Simulation summary

According to r²SCAN, Ca$_2$YN$_2$ (R3m) has a formation energy of -1.31 eV atom⁻¹.

According to r²SCAN, Gd6PdGaAl (Immm) has a largest atomic magnetic moment of 7.34 μB, a magnetisation μ$_{0M}$ of 2.20 T, an absolute DOS spin polarization at E$_F$ of 30 % and a magnetic energy difference ΔE = E$_{other}$ − E$_{FM}$ (lowest-energy other order) of 6.6 meV per magnetic atom.

At the r²SCAN level, ZnNi$_3$Fe$_2$O$_8$ (Imm2) shows a total magnetic moment per atom of 0.71 Bohr magnetons per atom.

At the r²SCAN+U+rVV10 level, Mn2AsCl (P-3m1) shows a largest atomic magnetic moment of 4.30 μB, a magnetisation μ$_{0M}$ of 0.00 T, an absolute DOS spin polarization at E$_F$ of 0.0 % and a magnetic energy difference ΔE = E$_{other}$ − E$_{FM}$ (lowest-energy other order) of -105.3 meV per magnetic atom.

At the r²SCAN+rVV10 level, NaMg$_4$Sb$_3$ (R-3m) (spin-unpolarized) shows a G of 22 GPa and a Young's modulus E of 54 GPa.

At the r²SCAN+rVV10 level, Mg(ClO4)2·2H2O (C2/m) shows a volume per atom of 10.7 Å³/atom.

At the r²SCAN+U+rVV10 level, Rb$_4$Mn$_3$Br$_{12}$ (R-3m) shows a formation energy of -1.45 eV atom⁻¹.

According to r²SCAN+rVV10, fresnoite-type Ba$_2$TiGe$_2$O$_8$ (P4bm) has a total magnetic moment per atom of 0.00 Bohr magnetons per atom.

At the r²SCAN level, Na$_2$CoIrO$_4$ (Imma) shows a volume per atom of 10.1 Å³/atom.

At the PBE level, CsCrS$_2$ (R-3m) shows a calculated density of 4.44 g/cm³, an energy relative to the most stable decomposition products of 42 meV atom⁻¹ and a cohesive energy per atom of 3.59 eV atom⁻¹.

According to r²SCAN, Cs$_2$Li$_2$Ge (P-3m1) has a volume per atom of 44.0 Å³/atom.

According to PBE, antiperovskite Mn$_3$PtN (Pm-3m) has a theoretical bandgap energy of 0.00 eV.

At the r²SCAN level, LuY$_2$Ni$_3$Pb$_3$ (Amm2) shows a calculated density of 10.37 g/cm³, an energy relative to the most stable decomposition products of 37 meV atom⁻¹, a cohesive energy per atom of 4.36 eV atom⁻¹ and a N(E$_F$) of 0.41 per eV per atom.

At the PBE level, CrSbTe (P2$_1$3) shows a total magnetic moment per atom of 1.00 Bohr magnetons per atom.

According to r²SCAN, Cu$_7$O$_8$ (R-3m) (remark: the magnetic order is undecided) has a largest atomic magnetic moment of 0.71 μB, a magnetisation μ$_{0M}$ of 0.10 T and an absolute DOS spin polarization at E$_F$ of 35 %.

At the r²SCAN level, Ni5Al4Si6 (I4/mmm) shows a formation energy of -0.47 eV atom⁻¹.

According to PBE, HP-Bi$_2$O$_3$ has a volume per atom of 16.9 Å³/atom. Experimentally, Bi2O3 (P-421c) has a volume of 16.91 Å³/atom (diffraction).

According to r²SCAN, CuMo$_2$O$_7$ (P-1) has a formation energy of -1.76 eV atom⁻¹.

At the r²SCAN level, KZnMoF6 (P4/nmm) shows a volume per atom of 15.2 Å³/atom.

At the PBEsol level, LiSi$_2$BO$_6$ (P1) shows a theoretical bandgap energy of 5.52 eV.

According to r²SCAN+rVV10, LiIn$_5$Se$_4$S$_4$ (F-43m) has an incompressibility of 63 GPa.

At the HSE06+D3 level, ordered B$_2$Se$_{2.5}$S$_{0.5}$ (P2$_1$/c) shows a volume per atom of 21.5 Å³/atom.

At the r²SCAN linear response level, KCoF$_4$ (Cmcm) shows a spin-wave velocity (linear response) of 29.9 km/s and a T_N^MFA (linear response) of 487 K.

At the r²SCAN level, Na4SnO3 (P-1) shows a calculated density of 3.14 g/cm³ and an energy relative to the most stable decomposition products of 45 meV atom⁻¹.